Crystal	Symmetry	Functional	Volume per atom [Å³/atom]	experimental value
ordered ZnS0.5Se0.25Te0.25	No. 160	r2SCAN	22.5	-
ScPd	Pm-3m	PBEsol	17.4	volume = 17.69 Å³/atom (diffraction)
Al2BSb3	No. 119	PET-OMAD-S (machine-learned potential)	25.1	-
WSCl4	No. 2	HSE06+D3(BJ)	25.1	volume = 26.27 Å³/atom (diffraction)